MACE-MPA-0 (machine-learned potential) run on HgBeP (space group P63/mmc, hexagonal) finished: lowest zone-center optical phonon frequency (negative if imaginary) = -94.34 1/cm
DFT (r2SCAN) run on Sc4RhAu2Ga (space group R-3m) finished: atomic volume = 18.6 Å3/atom
DFT (r2SCAN) run on Sr6TaO8 (space group Fm-3m) finished: E_f = -3.02 eV per atom
DFT (LDA) run on AlGa3S4I4 (space group Cm, monoclinic) finished: directional harmonic mean hole mass ⟨1/mh*⟩⁻¹ = 0.708 mₑ
hybrid DFT (HSE06) run on Cd3Hg2S5 (space group Imm2, orthorhombic) finished: calculated direct band gap = 1.292 eV
AM05 run on Hf5ZrC2P2 (space group Amm2, orthorhombic), +3% biaxial strain in the (100) plane finished: density of states N(E) averaged over approximately EF ± 0.2 eV = 0.402 states/eV per atom
optB88-vdW run on InB2N3 (space group P63/m, hexagonal), at 1 GPa finished: atomic volume = 11.0 Å3/atom
HSE06@PBE run on SnSi3O8 (space group Immm, orthorhombic), -2.25% uniaxial strain along [100], other dimensions held finished: calculated electronic band gap = 6.14 eV
DFT (r2SCAN) run on UAs2 (uranium diarsenide) (space group Pnma, orthorhombic), +1.2% biaxial strain in the (100) plane finished: density of states N(E) averaged over approximately EF ± 0.4 eV = 0.721 states/eV per atom, spin polarisation of the electronic states near the Fermi level = 83.37 %, largest atomic spin magnetic moment = 2.040 μB; vs experiment: unstrained UAs2 (P4/nmm): ordered moment 1.6 μB (for U, 4.2 K)
SCAN+rVV10 run on NbSi2O6 (space group P-31m), -0.75% uniaxial strain along [0001] finished: atomic volume = 9.0 Å3/atom
AM05 run on Sr4SbAsBr2 (space group P21/m, monoclinic) finished: calculated electronic band gap = 1.22 eV
MS-B86bl run on SnWSSe3 (space group Pm, monoclinic) finished: density of states N(E) averaged over approximately EF ± 0.2 eV = 0.245 states/eV per atom
DFT (r2SCAN) run on Zn3CdGa2N2O4 (space group P1, triclinic) finished: directional harmonic mean hole mass ⟨1/mh*⟩⁻¹ = 0.521 mₑ
DFT (r2SCAN) run on Ta4Fe5Ge (space group P4/mmm, tetragonal), on the lattice of V4Fe5Ge finished: total magnetic moment per atom = 0.40 μB/atom
hybrid DFT (HSE06) run on Ba3V2O8 (barium orthovanadate) (space group R-3m, rhombohedral), +2% biaxial strain in the (0001) plane, other dimensions held finished: calculated direct band gap = 5.562 eV, mean in-plane stress σ∥ (positive = tensile) = 2.843 GPa; vs experiment: unstrained Ba3V2O8 (R-3m): band gap 3.8 eV (powder, diffuse reflectance)
PBEsol+DMFT run on Zr2PdAu3Al2 (space group P3m1, trigonal) finished: largest paramagnetic-state d-shell local moment at long times = 0.021 μB, maximum short-time (τ = 0) d-shell moment = 0.753 μB, quasiparticle mass enhancement = 1.003
DFT (LDA) run on Ge2BiSc3Te8 (space group Pm, monoclinic) (remark: doubtful: it includes the strain energy of another functional's geometry) finished: E_f = -0.70 eV per atom
optB88-vdW run on MoZr3Se6Te2 (space group P3m1, trigonal), at 4.5 GPa finished: density of states N(E) averaged over approximately EF ± 0.4 eV = 0.372 states/eV per atom
DFT (r2SCAN) run on calcite-type iron borate, +2% uniaxial strain along [0001], other dimensions held (remark: doubtful) finished: electron effective mass m* = 3.77 mₑ
rev-vdW-DF2 run on Pd2AuCuSn4 (space group P-3m1, trigonal) finished: density of states N(E) averaged over approximately EF ± 0.4 eV = 0.362 states/eV per atom
EAM (force field) run on CoNiCu6 (space group P4/mmm) finished: atomic volume = 11.6 Å3/atom
r2SCAN+rVV10 run on Mg4ZnTe5 (space group R-3m, rhombohedral) finished: calculated electronic band gap = 0.15 eV
MACE-MPA-0 (machine-learned potential) run on NbRuCo4 (space group F-43m, cubic) finished: compression modulus = 230 GPa
DFT-PBEsol run on RbLiCrO4 (space group P63) finished: atomic volume = 16.3 Å3/atom; vs experiment: volume 16.89 Å³/atom (diffraction)